Computed values

| Compound | Space group | Case | Functional | Remark | Calculated E_g [eV] | observed |
|---|---|---|---|---|---|---|
| GaSeBr | P21/m | on the lattice of GaSeCl | SCAN | - | 1.95 | - |
| trigonal SnPbS2 | P-3m1, #164 | - | HISS+SOC | - | 0.00 | SnPbS2 (Pnma): optical gap = 1.05 eV |
| chalcopyrite CdSiAs2 | I-42d | +1% biaxial strain in the (100) plane | GGA-PBEsol | - | 0.55 | unstrained CdSiAs2 (I-42d): band gap = 1.6 eV |
| rhombohedral KLi2AsBr6 | R-3, #148 | - | r2SCAN0 | - | 4.81 | - |
| BaCu2O2 | I41/amd | - | PBEsol+D3(BJ) | - | 1.30 | - |
| tetragonal NaAgS | P4/nmm, #129 | - | B3PW91 | - | 1.69 | - |
| chalcopyrite MgSiAs2 | I-42d, #122 | -3% biaxial strain in the (001) plane | HSE | - | 2.13 | unstrained MgSiAs2 (I-42d): optical gap = 1.83 eV (at an unstated temperature) |
| SrPtMg2Si | I4mm | - | HSE | - | 0.00 | - |
| Mg3Zn3S2Te4 | P3m1 | - | r²SCAN | - | 1.03 | - |
| ZrNbAs | I4/mmm | -0.8% biaxial strain in the (001) plane | r²SCAN | - | 0.00 | - |
| stannite Cu2ZnGeTe4 | - | -4.5% uniaxial strain along [110] | TPSS | - | 0.00 | - |
| Pd2AuIn4 | C2/m | +1.5% shear strain between [010] and [001] | r²SCAN | - | 0.00 | - |
| tetragonal Mg4LaAg | P4/mmm, #123 | - | HISS | - | 0.00 | - |
| CsYIn2I4Br2 | P1 | -1% uniaxial strain along [001] | r²SCAN | doubtful: the differences between the cells may be largely numerical noise or rounding | 2.90 | - |
| Hg2SeTe | P3m1 | - | TPSSh | - | 0.00 | - |
| rhombohedral ScSb3Se2Te4 | R3m, #160 | - | HSE | - | 0.48 | - |
| monoclinic Y5ScN4 | C2/m, #12 | - | GGA-PBEsol | - | 0.00 | - |
| Rb2Pd3Se4 | Fmmm | - | GGA-PBEsol | - | 0.76 | - |
| rhombohedral Y2GeC | R-3m, #166 | - | HSE | - | 0.00 | - |
| AgAlSe2 | P-4m2 | - | HSE | - | 1.84 | AgAlSe2 (I-42d): band gap = 2.55 eV |
| orthorhombic Mg3BeSeTe3 | Pmm2, #25 | - | HSE | - | 2.90 | - |
| tetragonal ScHf2Cu3 | P4/mmm, #123 | - | AM05 | - | 0.00 | - |
| orthorhombic Rb2AuF | Cmcm, #63 | - | AM05 | - | 0.39 | - |
| tetragonal CsRbHgO2 | I4mm, #107 | - | LAK | - | 2.39 | - |